First-principles data

Task: estimate the r2SCAN+U result for KPb2CeBr8 (space group P2/m).
Answer: volume per atom 38.3 Å3/atom

Task: estimate the DFT-r2SCAN result for Li4BeN2 (space group R-3m).
Answer: volume per atom 9.2 Å3/atom

Task: estimate the r2SCAN+U result for Ti₂LaCaO₆ (space group P2, #3).
Answer: volume per atom 11.9 Å3/atom

Task: estimate the DFT-r2SCAN result for Mn3Ru4Al (space group Pmmm).
Answer: volume per atom 13.3 Å3/atom

Q: What does DFT-r2SCAN give for Y(HSO4)3·H2O (space group P-1)?
A: The volume per atom is 11.2 Å3/atom.

Q: What does r2SCAN+rVV10 give for Cs3Rb3BaI8 (space group R-3m)?
A: The volume per atom is 55.6 Å3/atom.

Task: estimate the DFT-r2SCAN result for Au₂CuPt (space group R3m, #160).
Answer: volume per atom 15.6 Å3/atom

Task: estimate the r2SCAN+rVV10 result for Ba₆AsSe₂Cl₃ (space group C2/m, #12).
Answer: volume per atom 34.1 Å3/atom

Task: estimate the DFT-r2SCAN result for VPd6Tl (space group P4/mmm).
Answer: volume per atom 15.5 Å3/atom

Q: What does r2SCAN+rVV10 give for ordered Rb₃OBr₀.₅Cl₀.₅ (space group Cmmm, #65)?
A: The volume per atom is 30.9 Å3/atom.

Task: estimate the r2SCAN+rVV10 result for C₇H₆K₃N₃O₄PbS₃ (space group P2₁/m, #11).
Answer: volume per atom 15.6 Å3/atom

Task: estimate the DFT-r2SCAN result for AlGa₂Co₃ (space group P4/mmm, #123).
Answer: volume per atom 11.5 Å3/atom

Measurements on YTe (Fm-3m) find a volume of 28.30 Å³/atom (diffraction).
Q: What does r2SCAN+rVV10 give for YTe (space group P63/mmc)?
A: The volume per atom is 29.3 Å3/atom.

Task: estimate the DFT-r2SCAN result for TaSrO₃ (space group Imma, #74).
Answer: volume per atom 13.1 Å3/atom

Q: What does r2SCAN+rVV10 give for InLiNa₂Br₄ (space group Cmcm, #63)?
A: The volume per atom is 27.5 Å3/atom.

Task: estimate the DFT-r2SCAN result for AlIn₂Pd₄La (space group R3̄m, #166).
Answer: volume per atom 19.4 Å3/atom